First-principles data

[SevenNet-l3i5 (machine-learned potential)] Zr6CAs5 (C2/m): bulk modulus = 108 GPa
[DFT (PBE)] Zn2SeTe (P-4m2): volume = 26 Å³/atom
[DFT (PBE)] ZrWNbC3 (P3m1): density of states within about 0.2 eV of the Fermi level = 0.358 states/eV per atom
[DFT-LDA] Zn2SnGeO6 (R3): volume = 10 Å³/atom
[DFT (PBEsol)] LaGa2 (P6/mmm), same cell size and shape as LaCu2: mean distance to the nearest neighbour = 2.680 Å, mean distance from the Ga site to its 3 nearest neighbours = 2.471 Å
[DFT (PBEsol)] cadmium metagermanate (CdGeO3) (R-3c), -1% equibiaxial strain in (0001): lowest optical phonon at the zone centre (negative if imaginary) = 51.05 cm⁻¹
[DFT (PBEsol)] barium disulfide (BaS2) (C2/c), +1% equibiaxial strain in (001) (remark: without LO-TO splitting): highest zone-center phonon = 455 cm-1 [measured: BaS2 (C2/c): highest zone-centre phonon 474 cm⁻¹ (nanostructure, Raman)]
[DFT (PBEsol)] Mg3ZnSe4 (Pm-3m): shear modulus (Hill average) = 42.95 GPa, Young's modulus (Hill average) = 106.5 GPa, elastic constant C11 = 133.9 GPa, elastic constant C12 = 35.46 GPa, elastic constant C44 = 39.21 GPa, Poisson's ratio (Hill average) = 0.240
[MACE-MPA-0 (machine-learned potential)] AuInFe4Se8 (F-43m): shear modulus (Hill average) = 16.55 GPa, Young's modulus (Hill average) = 43.63 GPa, elastic constant C11 = 53.97 GPa, elastic constant C12 = 32.93 GPa, elastic constant C44 = 22.43 GPa
[GFN1-xTB (tight binding)] GeSiC2 (P-4m2), -2.25% equibiaxial strain in (001): electron effective mass = 0.38 m_e
[MS2] gamma-nickel, ferromagnetic: density of states within about 0.4 eV of the Fermi level = 1.031 states/eV per atom, spin polarisation near the Fermi level = -70.81 %, largest spin moment on one atom = 0.865 μB [measured: Ni (Fm-3m): ordered moment 0.62 μB (for Ni, neutron scattering)]
[rVV10] 3R-gallium selenide (remark: doubtful: it includes the strain energy of another functional's geometry): formation energy = -0.5 eV/atom [measured: GaSe (phase not stated): formation enthalpy -38.5 kcal/mol (298 K)]
[DFT (PBEsol)] Mg3Al2O6 (R3m), -0.8% equibiaxial strain in (0001): energy relative to the unstrained cell = 1.409 meV/atom, mean in-plane stress, positive in tension = -2.580 GPa
[MACE-MPA-0 (machine-learned potential)] Ni3Sn2Sb2 (Cm), +3% equibiaxial strain in (001): volume = 19 Å³/atom
[DFT (PBE)] hexagonal lithium iodide, +2.4% equibiaxial strain in (0001): computed smallest direct gap = 4.215 eV [measured: LiI (P63mc): optical gap 6.12 eV (film, exciton spectrum)]
[HSE06@PBE] zircon-type ZrSiO4: computed smallest direct gap = 7.035 eV
[EAM (force field)] WRe (Cmmm), (100) plane strained biaxially by +2%, remaining dimensions unchanged: energy relative to the unstrained cell = 35.14 meV/atom, mean in-plane stress, positive in tension = 17.01 GPa
[DFT-LDA] α-cristobalite silica, sheared by +4.5% between the [001] and [100] axes: mean distance to the nearest neighbour = 1.611 Å, shortest distance from Si to its first shell of neighbours = 1.607 Å, longest distance from Si to its first shell of neighbours = 1.622 Å
[DFT (r2SCAN)] V2W3C2N3 (Pm), -1.5% equibiaxial strain in (001): density of states within about 0.2 eV of the Fermi level = 0.169 states/eV per atom
[DFT (PBEsol)] InGaN2 (P3m1): elastic Debye temperature = 461.3 K
[LAK] Sr2LaRuO6 (R-3), +3% equibiaxial strain in (11-20) (remark: doubtful): electron effective mass = 0.97 m_e
[DFT (PBEsol)] PtPdSi2 (Pmc21): density of states within about 0.2 eV of the Fermi level = 0.241 states/eV per atom
[DFT (PBEsol)] Ga6N5P (Cm), uniaxial strain ∥ [010]: +4.5%: lattice constant a = 16.92 Å, lattice constant b = 3.427 Å, lattice constant c = 5.335 Å, density = 5.577 g/cm³, mean distance to the nearest neighbour = 1.983 Å, shortest distance from P to its first shell of neighbours = 2.228 Å
[DFT (r2SCAN)] In2TeO (Ima2): electron effective mass = 0.31 m_e